Computed values

We ran DFT (PBE) on ordered In<sub>0.25</sub>Ga<sub>0.75</sub>N (space group Cm) and found that its electron effective mass is 0.10 m₀.
We ran PBE+D3(BJ) on SrAl2B2S7 (space group R32) (remark: doubtful) and found that its directional harmonic mean hole mass ⟨1/m<sub>h</sub>*⟩⁻¹ is 3.742 m₀.
When the Gd-Pt-Bi compound GdPtBi (space group P4<sub>2</sub>/mmc) is calculated with DFT (PBEsol), the calculated density is 12.04 g cm⁻³, the average distance from each atom to its closest neighbor is 2.935 Å, the a-axis lattice constant is 4.649 Å, the c-axis length is 7.167 Å and the average Gd-site bond length (10 nearest neighbors) is 3.206 Å.
When ZrTiN2 (space group R-3m) is calculated with CHGNet 0.3.0 (machine-learned potential), the volume is 10.9 Å^3/atom.
As measured, unstrained RbBr (Fm-3m) has a volume of 40.65 Å³/atom (diffraction). When NaCl-type RbBr (biaxially strained by -1% in the (001) plane) is calculated with DFT (PBEsol), the volume is 39.4 Å^3/atom.
We ran DFT (r2SCAN) on a sheet of SnS (tin sulfide) and found that its directional harmonic mean hole mass ⟨1/m<sub>h</sub>*⟩⁻¹ is 0.903 m₀.
We ran MACE-MPA-0+D3(BJ) (machine-learned potential) on a sheet of NiCl2 and found that its ΔE<sub>f</sub> is -0.73 eV atom⁻¹.
We ran DFT (PBEsol) on In4AlAs5 (space group I-4m2) (-2.4% uniaxial strain along [100]) and found that its c-axis length is 30.34 Å, its calculated density is 5.343 g cm⁻³, its average distance from each atom to its closest neighbor is 2.573 Å, its smallest first-neighbour distance of arsenic is 2.476 Å, its maximum first-shell bond length around arsenic is 2.630 Å and its mean strain normal to the load axis is 0.679 %.
When YSc<sub>6</sub>InN<sub>8</sub> (yttrium scandium indium nitride) (space group Cmmm) (biaxially strained by +4.5% in the (001) plane, cell otherwise fixed) is calculated with PET-OMAD-S (machine-learned potential), the strain energy is 64.10 meV per atom and the mean in-plane stress (negative in compression) is 17.62 GPa.
When BaPbHf2O6 (space group P4/mmm) is calculated with LDA+U (remark: doubtful), the directional harmonic mean hole mass ⟨1/m<sub>h</sub>*⟩⁻¹ is 1.504 m₀.
We ran DFT (PBE) on the Ba-Ru compound BaRu<sub>2</sub> (space group P6/mmm) and found that its volume is 26.0 Å^3/atom.
In experiments on HScO2 (orthorhombic, Cmcm), the density is 3020 kg/m³, or 3.02 g/cm³. We ran DFT (PBEsol) on HScO<sub>2</sub> (space group Pmn2<sub>1</sub>) and found that its calculated density is 3.482 g cm⁻³, its average distance from each atom to its closest neighbor is 1.420 Å, its a-axis lattice constant is 3.183 Å, its b is 4.558 Å, its c-axis length is 5.126 Å and its average Sc-site bond length (6 nearest neighbors) is 2.127 Å.
When Ca<sub>4</sub>SbNbS<sub>8</sub> (space group C2/m) is calculated with revPBE, the density of states N(E) averaged over approximately E<sub>F</sub> ± 0.4 eV is 0.208 states/eV per atom.
We ran DFT (PBEsol) on ZrGeSi2O8 (space group C2) (-3% biaxial strain in the (100) plane) and found that its maximum first-shell bond length around zirconium is 1.948 Å and its (100) out-of-plane strain is -0.377 %.
We ran DFT (r2SCAN) on Ba<sub>2</sub>SrZr<sub>3</sub>O<sub>9</sub> (barium strontium zirconium oxide) (space group Cmmm) (remark: doubtful) and found that its directional harmonic mean hole mass ⟨1/m<sub>h</sub>*⟩⁻¹ is 1.278 m₀.
We ran DFT (PBE) on ordered NiGe<sub>0.5</sub>Si<sub>0.5</sub> (space group Pmm2) (under uniaxial strain of +2% in the [100] direction) and found that its maximum first-shell bond length around silicon is 2.773 Å and its mean strain normal to the load axis is -0.979 %.
When WTaS<sub>2</sub>Se<sub>2</sub> (space group Pm) is calculated with optB88-vdW, the density of states N(E) averaged over approximately E<sub>F</sub> ± 0.4 eV is 0.408 states/eV per atom.
When SrAl<sub>2</sub>SnO<sub>6</sub> (strontium aluminum tin oxide) (space group R32) is calculated with DFT (PBEsol), the volume is 10.3 Å^3/atom.
When ordered Ge<sub>0.875</sub>Si<sub>0.125</sub> (space group P3m1) (biaxially strained by +3% in the (0001) plane, cell otherwise fixed) is calculated with DFT (r2SCAN), the strain energy is 22.78 meV per atom and the mean in-plane stress (negative in compression) is 5.052 GPa.
When BAs (zincblende, F-43m) is measured, the density is 5.22 g/cm³ (300 K). We ran rev-vdW-DF2 on BAs (space group P-6m2) and found that its calculated density is 3.888 g cm⁻³, its average distance from each atom to its closest neighbor is 1.956 Å, its a-axis lattice constant is 3.388 Å, its c-axis length is 7.366 Å and its average As-site bond length (3 nearest neighbors) is 1.956 Å.
When MgSnGe<sub>2</sub>N<sub>4</sub> (space group Cm) is calculated with DFT (PBE), the directional harmonic mean hole mass ⟨1/m<sub>h</sub>*⟩⁻¹ is 0.819 m₀.
When ordered AgIn<sub>0.5</sub>Al<sub>0.5</sub>O<sub>2</sub> (space group P-1) (P-1 atomic arrangement) is calculated with SevenNet-l3i5 (machine-learned potential), the incompressibility is 127 GPa.
When Al<sub>7</sub>P<sub>6</sub>As (space group Cm) is calculated with DFT (PBEsol), the ΔE<sub>f</sub> is -0.56 eV atom⁻¹.
We ran DFT (r2SCAN) on WMoN (tungsten molybdenum nitride) (space group P2/m) (under +3% shear between [010] and [100]) and found that its density of states N(E) averaged over approximately E<sub>F</sub> ± 0.2 eV is 0.536 states/eV per atom, its strain energy is 3.498 meV per atom and its shear stress τ is 2.974 GPa.